With WC, we obtain for Cs2NiCl5 (I4mm) a largest single-site spin moment (m_max) of 0.690 Bohr magnetons.

Calculations on monoclinic FeTeO3F (#14) with WC (remark: not the ground state) yield a largest single-site spin moment (m_max) of 3.942 Bohr magnetons.

Calculations on monoclinic La2CoMnO6 (#14) with HSE06 yield a largest single-site spin moment (m_max) of 2.842 Bohr magnetons.

With rMS-RPBEl, we obtain for trigonal BaFeO6I (#149) (remark: not the ground state) a largest single-site spin moment (m_max) of 2.829 Bohr magnetons.

With HSEsol, we obtain for SrI2-type EuI2(001) surface (film thickness 8.1 Å) a largest single-site spin moment (m_max) of 6.984 Bohr magnetons.

Calculations on hexagonal U3O8 with mTASK yield a largest single-site spin moment (m_max) of 0.828 Bohr magnetons.

Calculations on Ta2VO6 (P-31m) with PBEsol yield a largest single-site spin moment (m_max) of 1.903 Bohr magnetons.

Calculations on rhombohedral FrCrSe2(11-20) surface (#166) (film thickness 3.9 Å) with r2SCAN+SOC yield a largest single-site spin moment (m_max) of 3.254 Bohr magnetons and a maximum magnitude of the site-projected orbital moment of 0.005 Bohr magnetons.

Calculations on hexagonal BeLa3CrS7 (#173) with r2SCAN+rVV10 (remark: not the ground state) yield a largest single-site spin moment (m_max) of 2.860 Bohr magnetons.

With HSE06, we obtain for the (001) surface of TlFeBr4 (Pnna) (5.1 Å film) (remark: not the ground state) a largest single-site spin moment (m_max) of 4.002 Bohr magnetons.

Calculations on the (100) surface of Sr2MnO3F (P4/nmm) (5.7 Å film) with HSE12s (remark: not the ground state) yield a largest single-site spin moment (m_max) of 3.506 Bohr magnetons.

With sX-LDA, we obtain for rhombohedral Ba3Ti4O9 (#166) a largest single-site spin moment (m_max) of 0.927 Bohr magnetons.

With r2SCAN, we obtain for a molybdenum atom occupying a strontium lattice site (MoSr) (12-fold site) in n = 2 Ruddlesden–Popper Sr3Ti2O7 (1/12 substitution) (remark: doubtful) a largest single-site spin moment (m_max) of 2.727 Bohr magnetons.

Calculations on tetragonal CaCoF4(001) surface (#88) (film thickness 5.5 Å) with LDA yield a largest single-site spin moment (m_max) of 2.720 Bohr magnetons.

With PBEsol, we obtain for tetragonal UFeAs2(100) surface (#129) (film thickness 5.9 Å) (remark: doubtful) a largest single-site spin moment (m_max) of 1.431 Bohr magnetons.

Calculations on monoclinic CuWO4(001) surface (#14) (film thickness 5.3 Å) with HSE06 (remark: not the ground state) yield a largest single-site spin moment (m_max) of 0.765 Bohr magnetons.

With AM05, we obtain for rhombohedral Sc3VO6 (#148) a largest single-site spin moment (m_max) of 1.794 Bohr magnetons.

Calculations on spinel CdCr2S4 (#227) with r2SCAN yield a largest single-site spin moment (m_max) of 3.072 Bohr magnetons. In the lab, it shows an ordered moment of 3 μB (normal cubic spinel, single crystal, for Cr, 2 K, SQUID magnetometry).

With r2SCAN, we obtain for rhombohedral PrC3O6H3 (#160) a largest single-site spin moment (m_max) of 1.835 Bohr magnetons.

With r2SCAN+D3(BJ)-ATM, we obtain for a neutral fluorine-site vacancy (VF) in hexagonal CuF3 (#182) (periodic cell with 24 atoms) a largest single-site spin moment (m_max) of 1.153 Bohr magnetons.

Calculations on Mo substituting for Bi (site 2 of 2) in BiTaO4 (P-1) (1 in 4) with HSE06 (remark: doubtful: differences from other cells or methods may come from unequal k-meshes, smearings or other settings) yield a largest single-site spin moment (m_max) of 1.895 Bohr magnetons.

With r2SCAN+rVV10, we obtain for monoclinic Mn3ReO6(010) surface (#14) (film thickness 5.2 Å) (remark: not the ground state; doubtful: the result may have an error that comes from the set-up or the analysis) a largest single-site spin moment (m_max) of 4.102 Bohr magnetons.

With TASK, we obtain for monoclinic Gd2O3 (C2/m) a largest single-site spin moment (m_max) of 6.749 Bohr magnetons.

With r2SCAN-L, we obtain for a scandium atom occupying a niobium lattice site (ScNb) in rhombohedral KNbO3 (1/7 substitution) a largest single-site spin moment (m_max) of 0.108 Bohr magnetons.

Calculations on monoclinic CuZrF6(001) surface (#12) (film thickness 12.4 Å) with r2SCAN+rVV10 yield a largest single-site spin moment (m_max) of 0.832 Bohr magnetons.

With SOGGA, we obtain for GdScO3 (Pnma) a largest single-site spin moment (m_max) of 6.785 Bohr magnetons.

With r2SCAN, we obtain for tetragonal MnAl3 (#139) a largest single-site spin moment (m_max) of 2.269 Bohr magnetons.

Calculations on monoclinic SrAgCrTe3(010) surface (#11) (film thickness 8.4 Å) with LDA+U yield a largest single-site spin moment (m_max) of 3.580 Bohr magnetons.

Calculations on cubic Cs2IrF6 (#225) with r2SCAN yield a largest single-site spin moment (m_max) of 0.571 Bohr magnetons.

Calculations on a neutral zirconium-site vacancy (VZr) in a sheet of HfZrS2Te2 (periodic cell with 36 atoms) with HISS yield a largest single-site spin moment (m_max) of 0.571 Bohr magnetons.

With HSE06, we obtain for the (010) surface of AgCoF4 (Cmmm) (7.2 Å film) (remark: not the ground state) a largest single-site spin moment (m_max) of 3.266 Bohr magnetons.

With SOGGA, we obtain for Zn substituting for In in InSn2Br5 (Fmmm) (1 in 4) a largest single-site spin moment (m_max) of 0.367 Bohr magnetons.